Calculated properties

| Compound | Space group | System | Method | Theoretical min. direct gap [eV] | experiment |
|---|---|---|---|---|---|
| trigonal InAlPAs | P3m1 | -2.4% biaxial strain in the (0001) plane | r²SCAN | 1.039 | - |
| cubic KTaO3 | - | -3.6% biaxial strain in the (001) plane | HSE | 3.679 | unstrained KTaO3 (Pm-3m): smallest direct gap 4.35 eV (single crystal, spectroscopic ellipsometry) |
| trigonal BaSr2Zr3O9 | P-3m1 | - | LDA+U | 3.360 | - |
| orthorhombic ZrTiO4 | Cmmm | +1.5% uniaxial strain along [001] | r²SCAN | 2.506 | unstrained ZrTiO4 (alloy, Pbcn): band gap 3.65 eV (diffuse reflectance at room temperature) |
| B1 PbSe | - | - | GW (G0W0@PBE) | 0.781 | smallest direct gap 0.29 eV (rocksalt, 300 K, direct) |
| TiS2 | P42/nmc | - | HSE | 0.836 | - |
| rock salt NaCl | - | - | GW (G0W0@PBE) | 8.063 | band gap 8.5 eV (NaCl structure, approximate value) |
| monoclinic Ba2BiTaO6 | - | - | GGA-PBE | 2.602 | Ba2BiTaO6 (R-3): band gap 3.2 eV (film, 40 nm, optical absorption) |
| cubic Ba2Si | Fm-3m | - | BLYP+D3(BJ) | 0.858 | - |
| ZrGeO4 | Cmmm | at 6 GPa | HSE06@PBE | 3.355 | - |
| rhombohedral Li2GeTeO6 | R3 | -1.5% biaxial strain in the (11-20) plane | PBE+D3(BJ) | 1.964 | unstrained Li2GeTeO6 (R3): band gap 4.65 eV (powder, diffuse reflectance) |
| trigonal GaAl3N4 | P3m1 | +3% biaxial strain in the (0001) plane | GW (G0W0@PBE) | 4.397 | Al0.75Ga0.25N (alloy, wurtzite, P63mc): band gap 5.25 eV (film, 300 K, deep-UV photoluminescence) |